Simulation summary

AlB3N4 (P-43m) by HSE06 hybrid DFT => theoretical E$_g$ (direct) 5.039 eV
ordered Mg$_{0.25}$Cd$_{0.5}$Hg$_{0.25}$S (I$\bar{4}$2m), ε$_{biax}$ = +0.5% in the (001) plane by r2SCAN meta-GGA => theoretical E$_g$ (direct) 1.583 eV
YAgSeS (P3m1), (0001) in-plane biaxial strain of +1%, no out-of-plane cell relaxation by MS-B86bl => theoretical E$_g$ (direct) 1.914 eV
ordered Mg$_{0.5}$Hg$_{0.5}$S (R3m), pressurized to 4 GPa by WC => theoretical E$_g$ (direct) 0.852 eV
B$_2$AsSb (R3m), +3% [1$\bar{1}$00] uniaxial strain, lateral dimensions fixed by HSE06 hybrid DFT => theoretical E$_g$ (direct) 1.686 eV
ordered Si$_{0.75}$Ge$_{0.25}$O$_2$ (Pmmm) by HSE06 hybrid DFT => theoretical E$_g$ (direct) 6.217 eV
ordered Mg$_{0.5}$Cd$_{0.25}$Zn$_{0.25}$S (R3m) by HSE06 hybrid DFT => theoretical E$_g$ (direct) 2.333 eV
AlGeO$_3$ (P$\bar{3}$1m), pressurized to 10 GPa by HSE06 hybrid DFT => theoretical E$_g$ (direct) 5.761 eV
zinc blende AlAs, +3% [110] uniaxial strain, lateral dimensions fixed by HSE06 hybrid DFT => theoretical E$_g$ (direct) 2.511 eV [lab value: unstrained AlAs (cubic, F-43m): smallest direct gap 2.95 eV]
BaSrAgBi (F-43m) by r2SCAN meta-GGA => theoretical E$_g$ (direct) 0.762 eV
Zr2TaNbO8F2 (P2), +1.5% biaxial strain in the (001) plane by DD-RSH-CAM => theoretical E$_g$ (direct) 6.302 eV
wurtzite CdSe (P6$_3$mc), applied [1$\bar{1}$00]–[0001] shear of +2.25% by DFT-LDA => theoretical E$_g$ (direct) 0.310 eV [lab value: unstrained CdSe (hexagonal, P63mc): band gap 1.7 eV]
ordered Hg$_{0.5}$Cd$_{0.5}$C$_2$N$_2$S$_2$ (I$\bar{4}$), +3% [100] uniaxial strain, lateral dimensions fixed by SCAN0 => theoretical E$_g$ (direct) 4.634 eV [lab value: unstrained Hg0.5Cd0.5C2N2S2 (I-4): band gap 3.27 eV]
In$_4$Al$_3$P$_6$Sb (Cm), applied [001]–[010] shear of +4.5% by PBEsol+D3(BJ) => theoretical E$_g$ (direct) 0.886 eV
NaTlCaS$_2$ (C2/m) by BEEF-vdW => theoretical E$_g$ (direct) 2.371 eV
CaO (F$\bar{4}$3m) by HSE06 hybrid DFT => theoretical E$_g$ (direct) 5.368 eV [lab value: CaO (phase not stated): smallest direct gap 6.93 eV (85 K, from exciton states)]